## CaCl2-type TiO2 (Pnnm), H substituting for O, under -1.5% of biaxial strain in the (100) plane, 12.5% H
PBE results
lattice constant a: 4.575 Å
lattice constant b: 4.812 Å
lattice constant c: 2.919 Å
mean distance from the doped site to its 3 nearest neighbours: 2.138 Å
change in volume per atom: 1.713 %

## ordered In0.5Ga0.5N (Pmc21)
PBEsol results
lattice constant a: 3.339 Å
lattice constant b: 5.844 Å
lattice constant c: 5.451 Å

## RbPb2I5 (I4/mcm), Se substituting for I (4-fold site), 10% Se
PBEsol results
lattice constant a: 8.685 Å
lattice constant c: 15.97 Å
mean distance from the doped site to its 4 nearest neighbours: 3.078 Å
change in volume per atom: -0.842 %

## β-Mg3As2
PBEsol results
lattice constant a: 4.261 Å
lattice constant c: 6.681 Å
measured: a = 4.26, c = 6.738 Å (hexagonal high-temperature modification)

## ordered Sc0.5Al0.5N (Cm)
r2SCAN results
lattice constant a: 5.851 Å
lattice constant b: 10.08 Å
lattice constant c: 4.930 Å

## InGa7As7Se (P1), close pair
PBEsol results
lattice constant a: 7.792 Å
lattice constant b: 8.109 Å
lattice constant c: 12.63 Å
shortest distance between the two Se atoms: 3.798 Å

## PdNiSi2 (P4mm)
PBEsol results
lattice constant a: 3.220 Å
lattice constant c: 4.899 Å
density: 7.235 g/cm³
mean distance to the nearest neighbour: 2.361 Å
shortest distance between two atoms: 2.311 Å

## δ-Pd2Al3, Pt_Pd, substituted fraction x = 1/12
PBE results
lattice constant a: 4.234 Å
lattice constant c: 5.234 Å
mean distance from the doped site to its 11 nearest neighbours: 2.712 Å
change in volume per atom: 0.020 %

## MgLaGa (P31m)
r2SCAN results
lattice constant a: 7.581 Å
lattice constant c: 4.633 Å

## SnGe5N8 (R-3m)
PBE results
lattice constant a: 5.967 Å
lattice constant c: 14.76 Å

## CdAg (R-3m)
PBE results
lattice constant a: 4.780 Å
lattice constant c: 5.895 Å
density: 9.407 g/cm³
mean distance to the nearest neighbour: 2.930 Å
mean distance from Cd to its 8 nearest neighbours: 2.934 Å

## orpiment (As2S3)
r2SCAN+D3(BJ) results
lattice constant a: 4.281 Å
lattice constant b: 9.609 Å
lattice constant c: 12.17 Å
density: 3.475 g/cm³
mean distance to the nearest neighbour: 2.265 Å
β of the conventional cell: 110.1 °
measured: a = 4.263, b = 9.606, c = 12.184 Å (monoclinic alpha (orpiment), 300 K, P21/c setting, synchrotron powder XRD, on the paper's own axes), density = 3.5 g/cm³ (orpiment, specific gravity)

## Ti3Se2Te4 (P3m1)
PBE+D3(BJ) results
lattice constant a: 3.622 Å
lattice constant c: 18.75 Å

## ThSi2-type BaGe2 (I41/amd)
PBEsol results
lattice constant a: 4.732 Å
lattice constant c: 14.64 Å
density: 5.724 g/cm³
mean distance to the nearest neighbour: 2.772 Å
mean distance from Ge to its 3 nearest neighbours: 2.589 Å
measured: a = 4.769, c = 14.737 Å (diffraction), density = 5.6 g/cm³ (alpha-ThSi2 type, high-pressure phase, measured density)

## Zr2TiGeO8 (Cm), N_O (site 6 of 8), x_N = 12.5%
PBEsol results
lattice constant a: 11.52 Å
lattice constant b: 3.862 Å
lattice constant c: 7.523 Å
mean distance from the doped site to its 3 nearest neighbours: 2.129 Å
change in volume per atom: 0.483 %

## AgAlCl4 (C2/m)
PBE+D3(BJ) results
lattice constant a: 11.68 Å
lattice constant b: 3.506 Å
lattice constant c: 6.807 Å
density: 3.396 g/cm³
mean distance to the nearest neighbour: 2.392 Å
β of the conventional cell: 103.9 °